GeSi4 (R-3m) by PBE0 → calculated smallest direct gap 2.543 eV
ordered Ga0.75Al0.25N (Cm), +3% uniaxial strain along [001] by DFT-PBEsol → electron effective mass 0.20 electron masses
K5NBr2 (P4/mmm) by DFT (LDA) (remark: doubtful) → density of states within about 0.2 eV of the Fermi level 0.219 states/eV per atom
W2MoS5Se, 2D form by DFT-PBE (remark: doubtful) → ionization energy 5.8 eV
Bi2TiFeO6 (Amm2), -4.5% biaxial strain in the (001) plane, other dimensions held by MACE-MPA-0 (machine-learned potential) → energy relative to the unstrained cell 39.27 meV/atom, mean in-plane stress, positive in tension -9.101 GPa
Nb2O5 (Pmmn), +2% uniaxial strain along [001], other dimensions held by DFT-PBEsol (remark: doubtful) → longest distance from Nb to its first shell of neighbours 2.258 Å
Na4IrO4 (I4/m) by WC → calculated band gap 0.0 eV
Sc2InN3 (P-3m1), +2% biaxial strain in the (0001) plane by DFT (LDA) → calculated smallest direct gap 2.146 eV
orthorhombic GeS by rev-vdW-DF2 → volume 21 Å³ per atom; vs experiment: volume = 20.48 Å³/atom (diffraction)
TaZnB4 (Pmmm), on the lattice of TaAlB4 by DFT-PBE → bulk modulus 270 GPa
W2VN3 (C2/m) by DFT-PBE → density of states within about 0.4 eV of the Fermi level 0.592 states/eV per atom, largest spin moment on one atom 1.571 μB
ordered Sn0.25Ge0.75O2 (C2/m), +1% uniaxial strain along [001] by GW (G₀W₀@PBE) → calculated band gap 3.5 eV